Computed values

Compound & Space group & Case & Theory & Remark & Calculated smallest direct gap [eV] & lab value \\
\hline
GaInSe2 & P-6m2 & - & HSE06@PBE & - & 1.055 & - \\
TaAlPb2O6 & P4/mmm & - & revPBE & - & 1.573 & - \\
Zn2SrP2 & P-3m1 & - & AM05 & - & 1.015 & smallest direct gap 1.89 eV (powder, diffuse reflectance) \\
Al3In3P4As2 & Cm & (010) in-plane biaxial strain of -0.8% & HSE06@PBE & - & 2.211 & - \\
BiAgCs2F6 & Fm-3m & - & PBE0 & - & 5.786 & - \\
InY3N4 & R-3m & ε_[0001] = -0.8%, uniaxial & r²SCAN0 & - & 3.518 & - \\
Sb2SSeTe & R3m & +1.5% biaxial strain in the (0001) plane, other dimensions held & B3LYP & doubtful: the step to a band edge, which was taken from another method's bands, may not hold here & 1.091 & - \\
zinc-blende cadmium sulfide & F-43m & - & GW (G₀W₀@PBE) & - & 1.928 & band gap 2.42 eV (sphalerite, 298 K) \\
gallium telluride & - & isolated sheet, +6% in-plane uniaxial strain perpendicular to the shortest lattice vector, other dimensions fixed & HSE06@PBE & - & 1.669 & - \\
2H-SnS2 & P-3m1 & +4.5% shear strain between [11-20] and [1-100] & PBE0 & - & 3.155 & unstrained SnS2 (CdI2 type (C6), P-3m1): smallest direct gap 2.88 eV (direct transition, optical absorption) \\
indium disilicate & C2/m & - & AM05 & - & 2.638 & - \\
NbTaO5 & Pmc21 & -2.25% biaxial (001) strain at constant perpendicular cell length & GLLB-SC & doubtful: a control may not isolate what it is meant to, or may not be quite as described & 5.238 & - \\
Bi2O2S & R3m & - & HSE06@PBE & - & 2.005 & - \\
rutile ZnF2 & P42/mnm & at 2.5 GPa & r2SCAN & - & 4.575 & ZnF2 (P42/mnm) at ambient pressure: band gap 7.0 eV \\
InSc4BN6 & P3m1 & - & r2SCAN & - & 1.105 & - \\
InBr & Cmcm & +2% uniaxial strain along [100], other dimensions held & GW (G₀W₀@PBE) & - & 2.138 & unstrained InBr (Cmcm): smallest direct gap 2.33 eV (2 K, polarised reflection) \\